According to GFN1-xTB (tight binding), WS3 (Pm-3m, cubic) has a theoretical band gap of 0.00 eV. At the rSCAN level, TaTi (Cmmm, orthorhombic) shows a density of states within about 0.2 eV of the Fermi level of 1.685 states/eV per atom and a mean Fermi velocity of 3.570 10⁵ m/s. Measurements on PbSnO3 (Fd-3m) find a volume of 15.39 Å³/atom (diffraction). At the SevenNet-l3i5 (machine-learned potential) level, PbSnO3 (I4/m) shows a volume of 17.9 Å³/atom. According to WC, Fe2PtNi (Pmmm) has a theoretical band gap of 0.00 eV. At the DFT-LDA level, a sheet of BiSbI6 (+2% uniaxial strain along a shortest lattice vector, other dimensions held) shows an ionization potential of 6.20 eV. At the vdW-DF-cx level, Zr2Sr2Se3Te3 (Amm2, orthorhombic) (remark: doubtful: it includes the strain energy of another functional's geometry) shows a formation energy of -1.29 eV/atom. At the DFT (PBEsol) level, LiBi2NbO6 (Pm) (+1% biaxial strain in the (010) plane) shows a volume of 16.2 Å³/atom. At the DFT (PBE) level, Ni3Fe8Hf9 (I4/m, tetragonal) shows a magnetic moment of 0.12 μB/atom.